Calculations on CuF6GaK in P-421m, #113 with DFT (r2SCAN) yield a largest local moment of 0.72 Bohr magnetons, a spontaneous magnetization of 0.00 T and a FM stabilisation energy against the most favourable competing order of -118 meV per magnetic atom.
With r2SCAN+rVV10, we obtain for RbTe in Pbam, #55 an atomic volume of 38.6 A^3/atom.
Calculations on 3C-BaCrO3 with DFT (r2SCAN) yield an atomic volume of 12.0 A^3/atom.
Calculations on Ba4Fe3O12Zr in Im-3, #204 with DFT (PBE) yield a computed direct band gap of 1.00 eV.
With PBEsol+DMFT at 600 K, paramagnetic, we obtain for SrLaNiO4 in I4mm an effective mass enhancement from dynamical mean-field theory of 2.4, a Sommerfeld constant per formula unit calculated within DMFT of 7.8 mJ/(mol K²), a maximum root-mean-square z component of the instantaneous local moment in DMFT of 1.35 Bohr magnetons, a maximum persistent local magnetic moment along one axis in the paramagnetic state (DMFT) of 0.6 Bohr magnetons and a PM-state E_gap (DMFT) of 0.0 eV.
Calculations on Ba2InO3F in P4/nmm with DFT (r2SCAN) yield an atomic volume of 17.4 A^3/atom.
Calculations on CuK4O4 in I-42m, #121 with DFT (r2SCAN) yield a computed direct band gap of 1.19 eV.
Calculations on CCo3Ta3 in Fd-3m, #227 with DFT (r2SCAN) yield a density ρ of 13.41 g/cm3, a decomposition energy (negative if stable) of 57 meV atom⁻¹, a cohesive energy of 6.82 eV atom⁻¹ and a density of states at the Fermi level of 0.95 per eV per atom.
With r2SCAN+U, we obtain for Al3MnO6 in P1, #1 a shear modulus μ of 125 GPa and a Young's modulus of elasticity of 317 GPa.
With DFT (r2SCAN), we obtain for Be2MgNb2S6 in Pm, #6 (metal: Li) a reduction potential vs. Li of 1.60 V and a Li capacity of the first reduction step of 35 mAh/g.
Calculations on AlLi3S3 in C2, #5 with r2SCAN+rVV10 yield a decomposition energy (negative if stable) of 46 meV atom⁻¹ and a cohesive energy of 3.99 eV atom⁻¹.
With DFT (r2SCAN), we obtain for As3BaCd3K in P4/nmm, #129 a formation enthalpy of -0.67 eV atom⁻¹.
With hybrid DFT (HSE06), we obtain for Zr(IO3)4 in P4/n a computed energy gap including spin-orbit interaction of 4.73 eV.
Calculations on Cd3Y in Fm-3m, #225 with DFT (r2SCAN) yield a magnetic moment of 0.00 μB per atom.
With DFT (r2SCAN), we obtain for kesterite Cu2NiS4Sn a formation enthalpy of -0.42 eV atom⁻¹.
With r2SCAN+rVV10, we obtain for Ba3GeSe in Cmcm a formation enthalpy of -1.24 eV atom⁻¹.
With DFT (PBE), we obtain for InNY3 in Pm-3m, #221 a density ρ of 5.86 g/cm3, a cohesive energy of 5.06 eV atom⁻¹ and a density of states at the Fermi level of 0.41 per eV per atom.
With r2SCANh, we obtain for Sr2LaNbO6 in R3 a formation enthalpy of -3.29 eV atom⁻¹.
Calculations on Ir2S4Zn in Fd-3m, #227 with r2SCAN+rVV10 yield a formation enthalpy of -0.63 eV atom⁻¹.
Measurements on BO4P (P3121) find a volume of 9.48 Å³/atom (diffraction). Calculations on BO4P in Cc, #9 with DFT (r2SCAN) yield an atomic volume of 10.8 A^3/atom.
Calculations on FeNa2O4Sc in P2/m, #10 with DFT (r2SCAN) yield a computed band-gap energy of 1.80 eV.
With DFT (r2SCAN), we obtain for Cu3Ho4Os in Pm, #6 an atomic volume of 20.9 A^3/atom.
Calculations on HfO6Ra2W in I4/mmm, #139 with r2SCAN+U yield a computed band-gap energy of 0.88 eV.
With DFT (r2SCAN), we obtain for AlGdMgTe4 in I222, #23 a computed direct band gap of 1.32 eV.
In experiments on Pd2Sn (paolovite, Pnma), the density is 11.08 g/cm³ (calculated from cell, X-ray). With DFT (r2SCAN), we obtain for Pd2Sn in I4/mmm, #139 (non-spin-polarized) a density ρ of 10.91 g/cm3, a cohesive energy of 4.24 eV atom⁻¹ and a density of states at the Fermi level of 0.479 per eV per atom.
With DFT (r2SCAN), we obtain for CaCo2BeB2 in Cmmm a density ρ of 4.99 g/cm3, a cohesive energy of 4.71 eV atom⁻¹ and a density of states at the Fermi level of 0.27 per eV per atom.
With r2SCAN+rVV10, we obtain for MoO3 in P-1, #2 (non-spin-polarized) a bulk modulus B of 53 GPa.
With optB86b-vdW, we obtain for SnP2F2 in Pm a density ρ of 3.89 g/cm3 and a decomposition energy (negative if stable) of 92 meV atom⁻¹.
With DFT (r2SCAN), we obtain for In2Ir2Sr in I4/mmm, #139 a formation enthalpy of -0.43 eV atom⁻¹.
With DFT (PBE), we obtain for Al2La3Pt7 in R-3m, #166 an atomic volume of 19.4 A^3/atom.
Calculations on F5ISi in Cm, #8 with r2SCAN+D4 yield a formation enthalpy of -2.59 eV atom⁻¹.
With r2SCAN+U, we obtain for Rb2FeO(PO4) in Cc a density ρ of 3.45 g/cm3 and a decomposition energy (negative if stable) of 18 meV atom⁻¹.